First-principles data

InGaZnO4 [R3m], +4.5% shear strain between [11-20] and [1-100]
functional: TPSSh
computed smallest valence-to-conduction band gap at the same k-point: 2.228 eV
experiment: unstrained InGaZnO4 (R-3m): band gap 3.27 eV (powder, optical gap)

Nb8Co2PdSb4 [I-42m]
functional: GGA-PBE
V/N: 18.4 Å³ per atom

Ca$_4$MgSe$_5$ [R$\bar{3}$m]
functional: r²SCAN
cell parameter a: 4.134 Å
unit-cell parameter c: 50.69 Å
mass per unit volume: 3.847 g/cm3
avg. NN distance r$_{NN}$: 2.910 Å

Co21NiPt2 [Immm], at 3 GPa
functional: SevenNet-0 (machine-learned potential)
V/N: 11.1 Å³ per atom

Sr$_2$CaRuO$_6$ [I4/m], biaxially strained by -2.4% in the (001) plane, cell otherwise fixed
functional: PBEsol+DMFT
max. long-lived d moment (PM state): 1.416 μB
largest instantaneous d-shell magnetic moment: 2.076 μB

Pt$_2$Al$_3$ [P6$_3$/mmc], at 3 GPa
functional: r²SCAN
cell parameter a: 3.881 Å
unit-cell parameter c: 12.75 Å
mass per unit volume: 9.409 g/cm3
avg. NN distance r$_{NN}$: 2.496 Å
minimum first-shell distance around Al: 2.460 Å
maximum first-shell bond length around aluminum: 2.729 Å
experiment: Pt2Al3 (phase not stated) at ambient pressure: density 9.862 g/cm³ (phase stable below 1794 K, X-ray)

Ni$_2$Al$_3$ [P$\bar{3}$m1], same cell size and shape as Rh$_2$Al$_3$
functional: r²SCAN
bulk elastic modulus: 82 GPa

Cs2PtI6 [Fm-3m], +1.5% biaxial strain in the (111) plane, other dimensions held
functional: r²SCAN
strain energy: 1.275 meV/atom
average in-plane stress (σ$_{xx}$ + σ$_{yy}$)/2 (tensile > 0): 0.330 GPa

Fe$_6$GaTl [P4/mmm], -0.75% biaxial strain parallel to (001)
functional: LDA
strain energy: 0.638 meV/atom
average in-plane stress (σ$_{xx}$ + σ$_{yy}$)/2 (tensile > 0): -1.084 GPa

Sn$_2$Pb$_3$Si$_3$ [Amm2], biaxially strained by +1.5% in the (001) plane, cell otherwise fixed
functional: GGA-PBEsol
remark: doubtful: the k-mesh, or the interpolation on it, may be too coarse
DOS within ~0.2 eV of E$_F$: 0.161 states/eV per atom

C$_2$H$_4$N$_2$Se$_2$ [P2$_1$/c]
functional: rVV10
CBM effective mass: 1.10 m0

ZnPdAg$_3$ [Cm]
functional: r²SCAN
DOS within ~0.4 eV of E$_F$: 0.292 states/eV per atom